Calculated properties

## rock salt CdTe (Fm-3m), element: Te
r2SCAN+rVV10, harmonic results
lowest optical phonon frequency ω_opt(Γ) in r2SCAN (< 0 if imaginary): 78 cm^-1
highest zone-centre mode frequency from r²SCAN, neglecting LO–TO splitting: 78 cm^-1
r2SCAN frequency of the softest cell-doubling mode (imaginary shown as negative): -24 cm^-1
largest-magnitude imaginary frequency in the r2SCAN phonon spectrum (shown as negative, 0 if none): -24 cm^-1
maximum phonon wavenumber at the r2SCAN level: 130 cm^-1
experimental value: CdTe (F-43m): highest zone-centre phonon = 141 cm⁻¹ (Raman scattering)

## Ga₂Tc₄Nb₃ (I4/mmm)
r2SCAN, harmonic results
lowest optical phonon frequency ω_opt(Γ) in r2SCAN (< 0 if imaginary): 75 cm^-1
highest zone-centre mode frequency from r²SCAN, neglecting LO–TO splitting: 288 cm^-1
r2SCAN frequency of the softest cell-doubling mode (imaginary shown as negative): 36 cm^-1
largest-magnitude imaginary frequency in the r2SCAN phonon spectrum (shown as negative, 0 if none): 0 cm^-1
maximum phonon wavenumber at the r2SCAN level: 292 cm^-1
first moment of the normalized r2SCAN phonon density of states: 188 cm^-1

## MgTe₂ (Pnnm), element: Te
r2SCAN+rVV10, harmonic results
lowest optical phonon frequency ω_opt(Γ) in r2SCAN (< 0 if imaginary): 38 cm^-1
highest zone-centre mode frequency from r²SCAN, neglecting LO–TO splitting: 231 cm^-1
r2SCAN frequency of the softest cell-doubling mode (imaginary shown as negative): 16 cm^-1
largest-magnitude imaginary frequency in the r2SCAN phonon spectrum (shown as negative, 0 if none): 0 cm^-1
maximum phonon wavenumber at the r2SCAN level: 264 cm^-1
first moment of the normalized r2SCAN phonon density of states: 133 cm^-1

## HgCdBr4 (R-3m)
r2SCAN+rVV10, harmonic results
lowest optical phonon frequency ω_opt(Γ) in r2SCAN (< 0 if imaginary): 18 cm^-1
highest zone-centre mode frequency from r²SCAN, neglecting LO–TO splitting: 174 cm^-1
r2SCAN frequency of the softest cell-doubling mode (imaginary shown as negative): 12 cm^-1
largest-magnitude imaginary frequency in the r2SCAN phonon spectrum (shown as negative, 0 if none): 0 cm^-1
maximum phonon wavenumber at the r2SCAN level: 181 cm^-1
first moment of the normalized r2SCAN phonon density of states: 94 cm^-1

## Ti3NbN4 (Pm-3m), at: R
r2SCAN, harmonic results
lowest optical phonon frequency ω_opt(Γ) in r2SCAN (< 0 if imaginary): 195 cm^-1
highest zone-centre mode frequency from r²SCAN, neglecting LO–TO splitting: 571 cm^-1
r2SCAN frequency of the softest cell-doubling mode (imaginary shown as negative): 120 cm^-1
largest-magnitude imaginary frequency in the r2SCAN phonon spectrum (shown as negative, 0 if none): 0 cm^-1
maximum phonon wavenumber at the r2SCAN level: 645 cm^-1
first moment of the normalized r2SCAN phonon density of states: 363 cm^-1

## Cr₂SiO₅ (P-1)
harmonic phonons (r2SCAN, with PBEsol+U's Born charges) results
lowest optical phonon frequency ω_opt(Γ) in r2SCAN (< 0 if imaginary): 157 cm^-1
highest zone-centre mode frequency from r²SCAN, neglecting LO–TO splitting: 965 cm^-1
r2SCAN frequency of the softest cell-doubling mode (imaginary shown as negative): 94 cm^-1
largest-magnitude imaginary frequency in the r2SCAN phonon spectrum (shown as negative, 0 if none): 0 cm^-1
maximum phonon wavenumber at the r2SCAN level: 1032 cm^-1
first moment of the normalized r2SCAN phonon density of states: 480 cm^-1

## NiBe3 (Pm-3m), element: Ni
r2SCAN, harmonic results
lowest optical phonon frequency ω_opt(Γ) in r2SCAN (< 0 if imaginary): 386 cm^-1
highest zone-centre mode frequency from r²SCAN, neglecting LO–TO splitting: 601 cm^-1
r2SCAN frequency of the softest cell-doubling mode (imaginary shown as negative): 109 cm^-1
largest-magnitude imaginary frequency in the r2SCAN phonon spectrum (shown as negative, 0 if none): 0 cm^-1
maximum phonon wavenumber at the r2SCAN level: 625 cm^-1
first moment of the normalized r2SCAN phonon density of states: 407 cm^-1

## Pt₂B (Pnnm)
r2SCAN, harmonic results
lowest optical phonon frequency ω_opt(Γ) in r2SCAN (< 0 if imaginary): 69 cm^-1
highest zone-centre mode frequency from r²SCAN, neglecting LO–TO splitting: 587 cm^-1
r2SCAN frequency of the softest cell-doubling mode (imaginary shown as negative): 36 cm^-1
largest-magnitude imaginary frequency in the r2SCAN phonon spectrum (shown as negative, 0 if none): 0 cm^-1
maximum phonon wavenumber at the r2SCAN level: 651 cm^-1
first moment of the normalized r2SCAN phonon density of states: 238 cm^-1